r2SCAN with independent particles and HSE06's gap, at long wavelengths run on wurtzite BP (P63mc), gap: HSE06, wavelength: 589, thickness: 500 finished: long-wave refractive index by independent particles = 2.83, long-wave birefringence by independent particles = 0.066; vs experiment: BP (F-43m): refractive index 3
DFT-r2SCAN run on orthorhombic HfSb (Cmcm) finished: volume = 23 Å³ per atom
DFT-r2SCAN run on orthorhombic Na3O(OH) (Pnma) finished: calculated band gap = 2.1 eV
r2SCAN+rVV10 run on cubic Ca3NF3 (Pm-3m) finished: density = 2.94 g/cm³, energy above competing phases = 42 meV/atom, cohesive energy = 5.13 eV/atom
DFT-r2SCAN run on BeInAl2AsSe4 (P1) finished: volume = 24 Å³ per atom
r2SCAN+U run on orthorhombic AgFeO3 (Pnma) finished: density = 6.14 g/cm³, energy above competing phases = 59 meV/atom
r2SCAN+rVV10 run on Hg4Te2SeS (I-42m) finished: magnetic moment = 0.0 μB per atom
DFT-r2SCAN run on triclinic PbIn16Se7S16 (P1), (1 0 0) surface plane finished: surface energy = 0.3 J/m²
DFT-HSE06 run on monoclinic ScGaAl2O6 (P21/m) finished: calculated band gap = 5.7 eV
DFT-r2SCAN run on monoclinic Fe8Ga (C2/m) finished: shear modulus = 75 GPa, Young's modulus = 196 GPa
r2SCAN+D4 run on trigonal V2O5 (P321) finished: volume = 18 Å³ per atom; vs experiment: V2O5 (Pmmn): volume 12.91 Å³/atom (diffraction)
DFT-r2SCAN run on orthorhombic Sc3Ag2Zn2 (Immm) finished: calculated band gap = 0.0 eV